DFT results

TiHfY2O7 (space group Cm, no. 8), (100) plane strained biaxially by +0.5% by DFT-PBE (remark: doubtful: the k-points may have missed a band edge, or a crossing of bands) -> effective mass of electrons 5.00 m_0
NbHfPb2O6 (space group P4mm, no. 99) by DFT-PBE -> V/N 14.2 A^3/atom
Sn2Cu3Ni3 (space group Pm, no. 6), -3% uniaxial deformation along [100] by MACE-MPA-0 (machine-learned potential) -> strain energy per atom 3.799 meV per atom, uniaxial stress (+ tensile, − compressive) -2.789 GPa
ordered LiTa0.5Nb0.5O3 (space group R-3, no. 148), ε_biax = +3% in the (0001) plane, all other strains zero by DFT-PBE -> theoretical band gap 2.61 eV
PbMgCa2Ge2 (space group P-4m2, no. 115), P-4m2 chemical order, 33% hetero-pairs by DFT-PBE -> average DOS within approximately ±0.4 eV of the Fermi level 0.278 states/eV per atom, ΔE relative to the P-4m2 ordered structure (100% unlike pairs) 69.53 meV per atom
In2CN (space group R-3m, no. 166) by PET-OMat-S (machine-learned potential) -> lowest zone-centre optic mode frequency (negative when imaginary) 105.3 cm^-1
AlB3N4 (space group Imm2) by optB88-vdW -> V/N 10.2 A^3/atom
NiCoPtSi6 (space group I4mm, no. 107) by DFT-PBE -> V/N 14.1 A^3/atom
InScLa2O6 (space group P4/mmm, no. 123) by MACE-MPA-0 (machine-learned potential) -> Hill shear modulus 74.88 GPa, modulus of elasticity (Hill average) 193.6 GPa, C11 259.7 GPa, C12 135.0 GPa, C13 79.54 GPa, C33 296.1 GPa
Cu2GaAlO4 (space group P2/m) by GW (G0W0@PBE) -> theoretical band gap 2.44 eV [experiment: CuAl0.5Ga0.5O2 (alloy, R-3m): band gap = 2.84 eV (optical absorption)]
Mg3ZnO4 (space group R-3m), +0.5% uniaxial strain along [11-20] by PBE+D3(BJ) -> strain energy per atom 0.170 meV per atom, uniaxial stress (+ tensile, − compressive) 1.388 GPa
VTaN2 (space group P-6m2, no. 187) by DFT-PBEsol -> average DOS within approximately ±0.2 eV of the Fermi level 0.094 states/eV per atom